Simulation summary

* PbP2O7 [P212121]: DFT (r2SCAN) volume 14.1 Å³ per atom
* KTaH3 [Pm-3m]: DFT (r2SCAN) volume 12.6 Å³ per atom
* ZnIn2Se4 [I-4]: r²SCAN+rVV10 volume 26.8 Å³ per atom; vs experiment: volume 26.60 Å³/atom (diffraction)
* Pd2Hg [No. 71]: r²SCAN+rVV10 volume 16.3 Å³ per atom
* Sr2GaNbO6 [No. 148]: DFT (r2SCAN) volume 12.3 Å³ per atom
* BaNF [No. 12]: DFT (r2SCAN) volume 19.1 Å³ per atom
* gupeiite (Fe3Si): DFT (r2SCAN) volume 11.1 Å³ per atom; vs experiment: volume 11.34 Å³/atom (diffraction)
* TcMnAs [No. 189]: DFT (r2SCAN) volume 14.8 Å³ per atom